Computed values

Task: estimate the HSE06@PBE result for PbZrO3 (space group Pnma) (+3% uniaxial strain along [010]).
Answer: theoretical energy band gap 3.68 eV

Task: estimate the rev-vdW-DF2 result for AlB3N2P2 (space group #187).
Answer: volume per atom 13.5 Å³ per atom

Q: What does GGA-PBEsol give for shandite Ni3Pb2S2 (under biaxial strain of -1.5% in the (0001) plane)?
A: The theoretical energy band gap is 0.00 eV.

Task: estimate the r²SCAN result for MnFe2 (space group #164) (under biaxial strain of -4.5% in the (0001) plane).
Answer: volume per atom 9.4 Å³ per atom

Task: estimate the SCAN result for IrNiCuAl (space group #99).
Answer: density of states within about 0.2 eV of the Fermi energy 0.618 states/eV per atom and mean magnitude of the group velocity on the Fermi surface 3.417 10⁵ m/s

Task: estimate the WC result for wurtzite lithium fluoride (under biaxial strain of +2% in the (11-20) plane).
Answer: strain energy 1.348 meV atom⁻¹ and ⟨σ_∥⟩ (tension positive) 1.365 GPa

Task: estimate the MS2 result for a nanosheet of InSbTe3 (both in-plane lattice constants changed by +0.8%).
Answer: theoretical direct band gap 1.098 eV

Q: What does PBE0 give for Hf2SSe3 (space group #156)?
A: The theoretical energy band gap is 1.64 eV.
As measured, Hf2SSe3 (alloy, P-3m1) has a band gap of 1.35 eV (300 K, optical absorption edge).

Task: estimate the PET-MAD-S 1.6 (machine-learned potential) result for A15 trivanadium silicide (space group #223) (remark: without LO-TO splitting).
Answer: ω_max(Γ) 362 cm⁻¹

Q: What does GGA-PBEsol give for Mn2SeTe (space group #187)?
A: The mean magnitude of the group velocity on the Fermi surface is 3.297 10⁵ m/s and the highest spin moment of any atom is 3.668 μ_B.

Task: estimate the PET-OMat-S (machine-learned potential) result for Ti2CN (space group C2/m).
Answer: volume per atom 9.9 Å³ per atom

Task: estimate the HSE06@PBE result for Sr3AlAs3 (space group Cmce) (-3% uniaxial strain along [100]).
Answer: theoretical direct band gap 1.650 eV

Task: estimate the PW91 result for Cs2SnClI5 (space group I4mm).
Answer: volume per atom 42.8 Å³ per atom

Q: What does revPBE give for Si2GeO6 (space group #21)?
A: The formation enthalpy is -2.15 eV per atom.

Q: What does GGA-PBEsol give for Mg2PtPb (space group #194)?
A: The formation enthalpy is -0.39 eV per atom.

Task: estimate the GGA-PBEsol result for Pb2ZrNbO6 (space group #99).
Answer: volume per atom 14.0 Å³ per atom

Q: What does GGA-PBE give for Ge2ZrTiO6 (space group #123) (at a pressure of 2 GPa)?
A: The volume per atom is 12.8 Å³ per atom.

Q: What does MACE-MPA-0 (machine-learned potential) give for La3Al3N2O6 (space group #8) (ε_[010] = +3%, uniaxial)?
A: The strain energy is 6.429 meV atom⁻¹ and the uniaxial normal stress (compression negative) is 4.473 GPa.

Q: What does GGA-PBEsol give for LuGe2 (space group #65) (under biaxial strain of +2% in the (100) plane)?
A: The density of states within about 0.2 eV of the Fermi energy is 0.363 states/eV per atom, the strain energy is 6.574 meV atom⁻¹ and the ⟨σ_∥⟩ (tension positive) is 2.659 GPa.

Q: What does r²SCAN+rVV10 give for Ta6NbC7 (space group Immm)?
A: The volume per atom is 11.1 Å³ per atom.

Task: estimate the HSE06 result for Sr2AlBiO6 (space group #225).
Answer: theoretical direct band gap 1.336 eV

Q: What does PBE+U give for Na2LiCr6O13 (space group #12)?
A: The formation enthalpy is -1.98 eV per atom.

Task: estimate the MS2 result for KTlSnF6 (space group P3m1).
Answer: theoretical energy band gap 4.86 eV

Q: What does PET-MAD-S 1.6 (machine-learned potential) give for a nanosheet of MoSeTe (both in-plane lattice constants changed by +0.5%)?
A: The lowest optical-branch frequency at the BZ center (negative for an imaginary mode) is 128.1 cm⁻¹.

Q: What does revPBE give for Li3LaBi2 (space group #164) (under biaxial strain of +1% in the (0001) plane) (remark: doubtful: the gap is so narrow that the bands may be crossed or inverted)?
A: The theoretical energy band gap is 0.14 eV.

Q: What does WC give for L12 Pd3Fe (space group #221) (under biaxial strain of +2.4% in the (001) plane)?
A: The density of states within about 0.2 eV of the Fermi energy is 0.832 states/eV per atom, the mean magnitude of the group velocity on the Fermi surface is 3.121 10⁵ m/s, the spin polarization near E_F is -44.75 % and the highest spin moment of any atom is 3.338 μ_B.
In the lab, unstrained Pd3Fe (ordered AuCu3 type, Pm-3m) shows an ordered moment of 2.73 μB (for Fe).

Q: What does PBE0@PBE give for Y3CdAlS7 (space group P63) (-0.75% biaxial strain in the (0001) plane)?
A: The theoretical energy band gap is 3.93 eV.

Q: What does GGA-PBE give for In2AlGaO6 (space group R3)?
A: The B_0 is 162 GPa.

Task: estimate the GGA-PBEsol result for B2Te5 (space group I4/m).
Answer: volume per atom 25.4 Å³ per atom

Task: estimate the r²SCAN result for 2H-CuGaO2 (space group P63/mmc) (+1% biaxial strain in the (0001) plane).
Answer: lowest optical-branch frequency at the BZ center (negative for an imaginary mode) 52.63 cm⁻¹, mean electronic dielectric constant ε_∞ 5.426 and direction-averaged n(0) 2.329

Task: estimate the WC result for rock-salt NaBr (space group Fm-3m) (+1% uniaxial strain along [001]).
Answer: theoretical energy band gap 3.93 eV
Experimentally, unstrained NaBr (Fm-3m) has a band gap of 7.1 eV.

Task: estimate the PET-MAD-S 1.6 (machine-learned potential) result for RuWC2 (space group P3m1).
Answer: formation enthalpy 0.47 eV per atom